## SrO2 [I41/amd]
DFT (PBEsol) results
remark: doubtful
density of electronic states g(E) within roughly 0.4 eV on either side of the Fermi level: 0.448 states/eV per atom

## PbSi4C5 [R3m]
GFN1-xTB (tight binding) results
me*: 0.43 m0

## monoclinic Al₈RbY [C2/m, no. 12], +1.5% equibiaxial strain in (010), other strain components zero
optB88-vdW results
remark: doubtful
density of electronic states g(E) within roughly 0.2 eV on either side of the Fermi level: 0.269 states/eV per atom

## SrPbHfTiO6 [I-4], -1% biaxial strain in the (100) plane
DFT (PBE) results
volume: 13 Å³ per atom

## tetragonal Ag₂NaPS₄ [P4̄2c, no. 112]
DFT (PBE) results
hole conductivity effective mass (directional harmonic mean): 1.167 m0

## trigonal Cd₂HgS₄Zn [P3m1, no. 156]
SevenNet-0 (machine-learned potential) results
remark: without LO-TO splitting
maximum zone-center phonon frequency (no LO-TO splitting): 290 cm-1

## Pb2TiSnO6 [P4/mmm]
DFT (PBE) results
remark: without LO-TO splitting
maximum zone-center phonon frequency (no LO-TO splitting): 697 cm-1

## tetragonal Ca₂O₆SiTi [P4/mmm, no. 123], P4/mmm configuration, 67% heteroatomic pairs
rigid-ion Morse (force field) results
volume: 10 Å³ per atom
measured: Ca2O6SiTi (Fm-3m): volume = 10.17 Å³/atom (diffraction)

## rhombohedral Al₂CaO₆Zr [R32, no. 155], at the lattice parameters of CaAl₂TiO₆
DFT (r2SCAN) results
remark: doubtful
me*: 1.30 m0

## tetragonal O₆SnSr₂Ti [I4/m, no. 87], [001] axis strained uniaxially by +3%
rigid-ion Morse (force field) results
volume: 13 Å³ per atom

## monoclinic ordered W₀.₈₇₅Mo₀.₁₂₅ [C2/m, no. 12], +1.5% biaxial strain parallel to (001)
GFN1-xTB (tight binding) results
volume: 18 Å³ per atom

## TiMoS5 [Pmn21]
PET-MAD-S 1.6 (machine-learned potential) results
remark: doubtful: it relaxed to a cell whose proportions differ from the given one's by over 8%
bulk modulus B0: 26 GPa

## InGa2Al2As5 [Cm], +2% uniaxial strain along [010]
DFT (r2SCAN) results
hole conductivity effective mass (directional harmonic mean): 0.145 m0

## LaScO3 [C2/m], -1.5% biaxial strain in the (100) plane
DFT (PBEsol) results
hole conductivity effective mass (directional harmonic mean): 1.577 m0
strain-induced change in total energy: 4.805 meV per atom
average in-plane stress (tensile positive): -3.178 GPa

## rhombohedral GeMgN₂ [R3m, no. 160]
PW91 results
C44: 52.42 GPa

## orthorhombic Al₂B₃N₄P [Imm2, no. 44], +3.38% shear, axes [001] and [100]
PBE+D3 results
me*: 0.52 m0